compound & symmetry & case & method & result & experiment \\
\hline
ZrO2 & P42/nmc & +1.5% biaxial strain in the (110) plane & PBE & mean atomic volume 12 Å3/atom & unstrained ZrO2 (P42/nmc): volume 11.16 Å³/atom (diffraction) \\
SiGe$_{3}$C$_{4}$ & P$\bar{4}$3m & - & r2SCAN+D3(BJ) & computed E$_{g}$ (direct) 2.036 eV & - \\